Computed values

Ti6AlTlN2 (space group Fm-3m)
functional: PET-OMat-S (machine-learned potential)
volume: 14.5 Å³/atom

GaInNAs (space group P3m1, trigonal)
functional: PBE
volume: 19.7 Å³/atom

rock-salt SnSe (space group Fm-3m, cubic)
functional: r2SCAN
volume: 27.2 Å³/atom
lab value: volume 27.27 Å³/atom (diffraction)

SnGe (space group P3m1, trigonal)
functional: PBEsol
volume: 28.7 Å³/atom

InScN2 (space group Cmmm, orthorhombic)
functional: PBE
volume: 12.3 Å³/atom

NbTaO5 (space group C2/m, monoclinic)
functional: SevenNet-l3i5 (machine-learned potential)
volume: 14.3 Å³/atom

cubic K2SiF6 (space group Fm-3m)
functional: r2SCAN
volume: 14.4 Å³/atom
lab value: volume 14.47 Å³/atom (diffraction)

Ni2Cu3La (space group Cmmm, orthorhombic)
functional: PET-OMat-S (machine-learned potential)
volume: 15.0 Å³/atom

Nb3SrC6 (space group R3m, rhombohedral)
functional: PBE
volume: 12.8 Å³/atom

ZrHf2SSe5 (space group Cm, monoclinic)
functional: rev-vdW-DF2
volume: 24.5 Å³/atom

Hf3Si3N8 (space group P-6)
functional: SevenNet-l3i5 (machine-learned potential)
volume: 13.8 Å³/atom

GeSn2N4 (space group I-42d, tetragonal)
functional: PBEsol
volume: 12.8 Å³/atom

Ta2AsP (space group Amm2, orthorhombic)
functional: PET-OMAD-S (machine-learned potential)
volume: 16.3 Å³/atom

MnVC (space group I-4m2, tetragonal)
functional: MACE-MPA-0 (machine-learned potential)
volume: 10.4 Å³/atom

ZrGeO4 (space group C2/m, monoclinic)
functional: rigid-ion Morse (force field)
remark: doubtful: it relaxed to a cell whose proportions differ from the given one's by over 8%
volume: 12.7 Å³/atom
lab value: ZrGeO4 (I41/a): volume 10.41 Å³/atom (diffraction)

ZnAl2Mg5 (space group Amm2, orthorhombic)
functional: PBEsol
volume: 19.4 Å³/atom